First-principles data

compound  space group  system  method  remark  largest on-site spin moment [Bohr magnetons]  experiment
rhombohedral Bi2FeAlO6  No. 146  -  PBEsol0  not the ground state  4.191  -
tetragonal CsNiF4  No. 85  -  PBE+U  -  1.180  -
tetragonal LaFeSc2O6  No. 121  -  PBE+U  not the ground state  4.149  -
orthorhombic SrNi3Tl3  No. 59  -  PBE  -  0.000  -
tetragonal VNbO4  No. 119  collinear AFM, moments changing sign from one (101) plane to the next  PBE  -  1.292  -
Hf2TiVO8  Cm  -  PBE  -  0.665  -
cubic CaPbCrNbO6  No. 216  -  PBE+U  -  2.611  -
Co2HfO4  P41  -  r2SCAN  -  2.650  -
MnS  P63/mmc  at 2.5 GPa  PBEsol  -  2.679  MnS (Fm-3m) at ambient pressure: ordered moment 4.54 μB (powder, for Mn, 4.2 K, neutron diffraction)
orthorhombic Cu2CoSnS4  No. 42  -  PBEsol  -  1.844  -
NaRhVO4  Pnma  -  PBE+U  -  1.320  -
tetragonal Nb9Fe2Ni2Si  No. 140  -  PBE  -  1.380  -
Na3CrF6  P21/c  -  PBE+U  -  2.910  -
orthorhombic MnSiN2  No. 33  +3.6% biaxial strain parallel to (001), zero out-of-plane strain  r2SCAN  -  3.906  -
Li6CoCl8  Fm-3m  -0.8% biaxial strain in the (111) plane  HSEsol  doubtful: the cells may be in different spin or electronic states, so their differences needn't come from the stated change  2.656  -
rutile FeF2  P42/mnm  +2% uniaxial strain along [100]  MS2  -  3.558  unstrained FeF2 (P42/mnm): ordered moment 4.05 μB (for Fe, at a low temperature)